Comparing methods with experiment: lattice constant a

### trigonal YOF
| source | value | notes |
|---|---|---|
| r2SCAN | 3.797 Å | calculated |
| rVV10 | 3.828 Å | calculated |
| PBEsol | 3.773 Å | calculated |
| expt. | 3.797 Å | diffraction |
| expt. | 3.826 Å | rhombohedral, hexagonal axes |
| expt. | 3.798 Å | powder X-ray diffraction |
| expt. | 3.82 Å | - |

### CsTmS2 (R-3m)
| source | value | notes |
|---|---|---|
| PBEsol | 4.024 Å | calculated |
| expt. | 4.022 Å | - |

### RbTbSe2 (R-3m)
| source | value | notes |
|---|---|---|
| LDA | 4.132 Å | calculated |
| r2SCAN | 4.234 Å | calculated |
| PBE0 | 4.234 Å | calculated |
| r2SCANh | 4.232 Å | calculated |
| HSE06 | 4.24 Å | calculated |
| PBEsol | 4.183 Å | calculated |
| MS2 | 4.213 Å | calculated |
| HSE06+D3 | 4.156 Å | calculated |
| expt. | 4.22 Å | 153 K, diffraction |

### W5Si3 (I4/mcm)
| source | value | notes |
|---|---|---|
| r2SCAN | 9.623 Å | calculated |
| PBEsol | 9.597 Å | calculated |
| expt. | 9.54 Å | tetragonal |